DFT (PBEsol) gives La4NiPdN4 (space group Cmmm, no. 65) (+2.4% (001) biaxial strain) a mean atomic volume of 17.5 A^3/atom.
AM05 predicts that AuAlSe2 (space group I-42d, no. 122) (remark: doubtful: the gap is so narrow that the bands may be inverted) has an average electron effective mass of 0.05 m_0.
r2SCAN meta-GGA gives β-Sn (space group I41/amd) (+6.75% shear strain between [110] and [001]) a ⟨d_NN⟩ of 3.029 Å, a shortest bond length from Sn to its first coordination sphere of 3.029 Å and a maximum first-shell bond length around tin of 3.217 Å.
HSEsol predicts that tungsten(IV) sulfide (space group P-6m2, no. 187) has a computed smallest direct gap of 2.400 eV and a harmonic mean of the directional hole effective masses of 0.803 m_0. Experimentally, WS2 (phase not stated) has a smallest direct gap of 2.06 eV (77 K, A exciton transition energy, exciton binding not added). Experimentally, WS2 (single layer, P63/mmc) has a hole mass of 0.4 m_e (monolayer, film, 110 K, ARPES).
HSEsol gives AgCu7 (space group Fm-3m, no. 225) a computed bandgap energy of 0.00 eV.
CAM-B3LYP gives wurtzite-derived β-copper(I) gallium oxide (uniaxially strained by -2.4% along [001]) a computed bandgap energy of 4.51 eV. Experiment gives CuGaO2 (Pna21) an optical gap of 1.47 eV (at an unstated temperature, by diffuse reflectance, on a powder).
PET-MAD-S 1.6 (machine-learned potential) predicts that Ta2TiSi3C6 (space group P3m1, no. 156) has a formation energy of -0.17 eV atom⁻¹.
HSE06 hybrid DFT predicts that Sb4Te4Se3S (space group P1, no. 1) (-3% [010] uniaxial strain, lateral dimensions fixed) has a computed bandgap energy of 0.00 eV.
SevenNet-0 (machine-learned potential) predicts that LaGaH4F2 (space group I4/mmm, no. 139) (remark: without LO-TO splitting) has a top zone-centre optical mode of 1996 cm⁻¹.
PET-OMat-S (machine-learned potential) predicts that LaRu2Zn2C (space group P4/mmm, no. 123) has a formation energy of -0.30 eV atom⁻¹.
vdW-DF-cx predicts that CdSnGeO5 (space group C2/c, no. 15) has a computed smallest direct gap of 1.617 eV.
WC gives Li2HCl (space group R-3m) a computed bandgap energy of 3.95 eV.
r2SCAN meta-GGA predicts that BaIrRhO6 (space group P-31m, no. 162) has a ρ_calc of 6.511 g/cc, a ⟨d_NN⟩ of 2.029 Å, a lattice parameter a of 5.294 Å and a c-axis lattice parameter of 11.10 Å.
HSE06 hybrid DFT predicts that HgBr3 (space group C2, no. 5) has an average electron effective mass of 0.54 m_0.
r2SCAN meta-GGA predicts that PbSnSeTe (space group Pmm2, no. 25) (+2.4% (001) biaxial strain) has a mean atomic volume of 32.4 A^3/atom.
PBEsol+D3 gives ordered In0.25Al0.75P (space group P-4m2, no. 115) (remark: doubtful) an average electron effective mass of 0.33 m_0.
r2SCAN meta-GGA predicts that silver(I) dicyanamide (space group Pnma, no. 62) (external pressure of 8 GPa) has a mean atomic volume of 11.5 A^3/atom. When AgC2N3 (Pnma) at ambient pressure is measured, the volume is 14.53 Å³/atom (diffraction).
r2SCAN+D4 gives C4H9NSe3 (space group P212121, no. 19) a formation energy of -0.03 eV atom⁻¹.
PBEsol+U predicts that TlNiAlF6 (space group P312, no. 149) has a mean atomic volume of 15.1 A^3/atom.
HSE06 hybrid DFT predicts that Al3B3Sb4As2 (space group P3m1, no. 156) has a mean atomic volume of 21.6 A^3/atom.
GLLB-SC gives ordered Sc0.5Ga0.5N (space group P3m1, no. 156) (external pressure of 6 GPa) an average electron effective mass of 0.24 m_0.
r2SCAN meta-GGA predicts that La2Al2Pb3Ge (space group P3m1, no. 156) has a density of electronic states g(E) within roughly 0.2 eV on either side of the Fermi level of 0.505 states/eV per atom.
DFT-LDA gives SiCl2F3I (space group Cmce, no. 64) a harmonic mean of the directional hole effective masses of 1.359 m_0.
r2SCAN meta-GGA predicts that Gd2PtAl4Si2 (space group I4/mmm) (remark: doubtful: it includes the strain energy of another functional's geometry) has a formation energy of -0.78 eV atom⁻¹.
HSE06 hybrid DFT predicts that MnIrPt6 (space group I4/mmm, no. 139) has a density of electronic states g(E) within roughly 0.4 eV on either side of the Fermi level of 0.768 states/eV per atom and a largest local spin magnetic moment μ_spin of 4.424 μ_B.
r2SCAN meta-GGA gives Mn4Fe2GaSn (space group Pmmm) a magnetization M of 1.98 μB/atom.
PET-OMat-S (machine-learned potential) predicts that Ca4SbBr5 (space group C2/m) (+1.5% uniaxial strain along [010]) has a mean atomic volume of 34.9 A^3/atom.
HSE12s predicts that Nb3WAl2C2 (space group P3m1, no. 156) has a mean atomic volume of 14.0 A^3/atom.
HSE06 hybrid DFT predicts that A15 Nb3Sn (space group Pm-3n) (-3% biaxial strain in the (110) plane) has a mean atomic volume of 18.0 A^3/atom. In experiments on unstrained Nb3Sn (Pm-3n), the volume is 18.64 Å³/atom (diffraction).
OFR2 predicts that Hf2CSe MAX phase has a density of electronic states g(E) within roughly 0.2 eV on either side of the Fermi level of 0.171 states/eV per atom.
r2SCAN meta-GGA predicts that Fe6PtPdAg2 (space group P4mm, no. 99) has a computed bandgap energy of 0.00 eV.
rVV10 predicts that C6H16I2N2Pd (space group C2/c) (at 3 GPa) (remark: doubtful) has a harmonic mean of the directional hole effective masses of 1.663 m_0.